First-principles data

At the rev-vdW-DF2 level, Se2S in P21 (remark: doubtful: it relaxed to a cell whose proportions differ from the given one's by over 8%) shows a volume of 25.7 Å³ per atom.
According to DFT-r2SCAN, the barium antimonide BaSb3 in P21/c, monoclinic (-2.4% biaxial strain in the (001) plane) has an energy relative to the unstrained cell of 5.895 meV/atom and a mean in-plane stress, positive in tension of -1.050 GPa.
At the DFT-PBEsol level, Li5SbO5 in C2/m, monoclinic shows an energy of formation of -1.97 eV per atom.
According to MS-B86bl, InSeO3F in P-1, triclinic (remark: doubtful: it includes the strain energy of another functional's geometry) has an energy of formation of -1.27 eV per atom.
At the EAM (force field) level, PtCoAl in Pnma shows a volume of 13.7 Å³ per atom.
According to r²SCAN+rVV10, GeAs4STe6 in P-3m1, trigonal has a volume of 26.8 Å³ per atom.
At the DFT-HSE06 level, the titanium iron oxide Ti3FeO6 in Cmc21, orthorhombic (remark: doubtful) shows a calculated band gap of 0.86 eV.
According to DFT-r2SCAN, H-type La2Si2O7 (+1.6% uniaxial strain along [010]) has a volume of 13.4 Å³ per atom. When unstrained La2Si2O7 (P-1) is measured, the volume is 13.17 Å³/atom (diffraction).
At the DFT-PBEsol level, ordered Ge0.5Si0.5O2 in I41md, tetragonal (+3% biaxial strain in the (001) plane, other dimensions held) shows an energy relative to the unstrained cell of 22.16 meV/atom and a mean in-plane stress, positive in tension of 12.34 GPa.
At the DFT-HSE06 level, the barium iridium oxide Ba3IrO6 in C2/m, monoclinic (+1.2% biaxial strain in the (010) plane) (remark: doubtful: two programs disagree under PBEsol) shows a net moment of 0.30 μB per atom.
At the GLLB-SC level, the cesium cadmium cobalt hydride CsCdCoH6 in P312, trigonal (at 3 GPa) shows a mean electron mass of 0.90 electron masses.
At the HSEsol level, the cobalt silicide Co5Si6 in Immm, orthorhombic shows a volume of 10.7 Å³ per atom.
At the evGW0@PBEsol level, the cesium bismuth sulfide CsBiS2 in R3m, rhombohedral (on the lattice of CsBiSe2) shows a calculated band gap of 1.82 eV. As measured, unstrained CsBiS2 (γ) has a band gap of 1.1 eV.
According to DFT-HSE06, NiPtSi4 in P21212 has an elastic Debye temperature of 433.7 K.
According to DFT-PBEsol, Ti2ZrGeO8 in I-42m, tetragonal has a volume of 10.0 Å³ per atom.
At the DFT-r2SCAN level, ordered Ba0.5Ca0.5Mn4As2 in P2/m, monoclinic shows a calculated band gap of 0.00 eV.